First-principles data

Compound & Space group & Case & experiment & Theory & Remark & Result \\
\hline
Ag2NiSn4 & C2/m & - & - & PET-OMat-S (machine-learned potential) & - & G_H 25.13 GPa; VRH Young's modulus 66.88 GPa; ν_H 0.330; v_L (polycrystal) 3.504 km s⁻¹; transverse wave speed c_T in a polycrystalline solid 1.763 km s⁻¹; Θ_D (elastic) 210.1 K \\
Ag2CaLi2P2 & R-3m & -0.8% biaxial strain in the (10-10) plane & - & PET-MAD-S 1.6 (machine-learned potential) & - & volume 17 Å³ per atom \\
C7H6Bi2 & P2_1 & - & - & MS0 & doubtful & direction-averaged hole mass m_h (harmonic mean) 0.898 m_0 \\
Pt3S8Zr & P-3m1 & - & - & DFT (PBEsol) & doubtful: the gap is so narrow that the bands may be inverted & direction-averaged hole mass m_h (harmonic mean) 1.207 m_0 \\
Ag2SiTe4Zn & I-4 & - & - & DFT (PBEsol) & - & m_e* 0.07 m_0 \\
D022 VPt3 & I4/mmm & -3% uniaxial strain along [001] & - & MEAM (force field) & - & strain-induced change in total energy 16.46 meV/atom; σ (uniaxial, tension positive) -13.53 GPa \\
FeSe2Tl & C2/m & - & volume = 25.75 Å³/atom (diffraction) & DFT (r2SCAN) & not the ground state; doubtful & volume 25 Å³ per atom \\
CaPb2S3 & P-3m1 & - & - & HISS & - & calculated minimum direct band gap 1.894 eV; direction-averaged hole mass m_h (harmonic mean) 0.262 m_0; G_H 36.00 GPa; VRH Young's modulus 90.34 GPa; elastic stiffness coefficient c11 104.6 GPa; elastic stiffness coefficient c12 33.17 GPa \\
C7H5N (benzonitrile) & Pc & - & - & rSCAN & doubtful: it includes the strain energy of another functional's geometry & formation energy per atom 0.1 eV atom⁻¹ \\
In5SbSe9 & P31m & - & - & r²SCAN+D3(BJ) & - & volume 26 Å³ per atom \\
MgAlAsSe & R3m & - & - & DFT (PBEsol) & - & calculated minimum direct band gap 1.753 eV \\
FeO6ScTi2 & R3 & - & - & hybrid DFT (HSE06) & doubtful & calculated energy gap 0.9 eV \\